Crystal, Symmetry, Case, Functional, Remark, Result, lab value
TiTa2NbRu4, No. 65, -, SCAN, doubtful: it includes the strain energy of another functional's geometry, formation energy per atom -0.5 eV per atom, -
Mo3Al8, No. 12, -, GGA-PBEsol, -, DOS near E_F (about ±0.4 eV) 0.200 states/eV per atom, -
BaSc2Zr, No. 187, -, PET-OMat-S (machine-learned potential), -, bulk modulus B 37 GPa, -
ordered Si1.5Ge0.5Pd, No. 22, -, r²SCAN, -, "mass per unit volume 6.646 g/cm^3; avg. NN distance r_NN 2.442 angstrom; a-axis lattice constant 2.866 angstrom; b 5.511 angstrom; unit-cell edge length c 23.40 angstrom; ⟨d_NN⟩ (Pd site, 10-fold coordination) 2.825 angstrom", -
L12 Zr3Al, -, -, revPBE, -, DOS near E_F (about ±0.2 eV) 0.721 states/eV per atom, -
CdZnSSe, No. 156, uniaxial [0001] strain of +3.6%, PBE+D3(BJ), without LO-TO splitting, highest optical phonon frequency at Γ 264 1/cm, -
ordered AlSe0.5S0.5, No. 31, -, HSE06@PBE, -, calculated bandgap energy 2.4 eV, -
SrAl2TiO6, No. 123, -, rSCAN, doubtful: it includes the strain energy of another functional's geometry, formation energy per atom -3.0 eV per atom, -
LaInO3, No. 167, -, GGA-PBE, -, average volume per atom 15 Å3/atom, "LaInO3 (Pnma): volume 13.97 Å³/atom (295 K, diffraction)"
Ni5Ga3Sn2, No. 63, -, GGA-PBE, -, maximum atom-resolved spin moment 0.000 Bohr magnetons, -
TiSiO4, No. 150, -, MACE-MPA-0 (machine-learned potential), -, frequency of the lowest Γ-point optical mode (negative values denote imaginary frequencies) -49.04 1/cm, -
H2YGaO4, Pm, "-3% biaxial strain in the (001) plane, other dimensions held", GGA-PBE, -, CBM effective mass 0.41 mₑ, -
ordered In1.5Ga0.5O3, No. 146, +1% biaxial strain parallel to (0001), GGA-PBEsol, -, average volume per atom 12 Å3/atom, -
δ-AuSn, No. 194, "(11-20)-plane biaxial strain: -4.5%, cell clamped out of plane", PET-MAD-S 1.6 (machine-learned potential), without LO-TO splitting, highest optical phonon frequency at Γ 214 1/cm, -
Cu, No. 225, -, DFT-LDA, -, bulk modulus B 201 GPa, bulk modulus 140 GPa (cold-drawn)
HgTe, P3221, -, HSE06@PBE, -, calculated smallest direct gap 1.275 eV, "HgTe (F-43m): band gap 0 eV (a semimetal, at an unstated temperature)"
Mg3SiTe, No. 47, -, MACE-MPA-0 (machine-learned potential), -, bulk modulus B 39 GPa, -
TaWO4, I-4m2, -, GGA-PBEsol, -, frequency of the lowest Γ-point optical mode (negative values denote imaginary frequencies) 120.2 1/cm, -
TiVSi2, No. 25, -, MACE-MPA-0 (machine-learned potential), -, average volume per atom 14 Å3/atom, -
KH2PO3S, No. 8, -, GW (G₀W₀@PBE), -, calculated smallest direct gap 7.439 eV, -
Sc3InAl2N6, C2, -, PET-OMat-S (machine-learned potential), -, "Hill-averaged shear modulus G_H 127.2 GPa; Young's modulus E in the Hill approximation 315.1 GPa; polycrystalline Poisson's ratio ν (Hill average) 0.239; speed of sound (longitudinal, polycrystalline) 8.627 km s⁻¹; polycrystalline shear wave velocity 5.055 km s⁻¹; θ_D from elastic constants 755.4 K", -
PtNi3SiGe3, No. 6, -2% biaxial strain parallel to (001), GGA-PBEsol, -, average volume per atom 13 Å3/atom, -
MnPO4, Cmcm, -, SevenNet-0 (machine-learned potential), without LO-TO splitting, highest optical phonon frequency at Γ 972 1/cm, -
Ta3VO10, No. 6, +1.6% biaxial strain parallel to (001), GGA-PBEsol, -, calculated bandgap energy 1.4 eV, -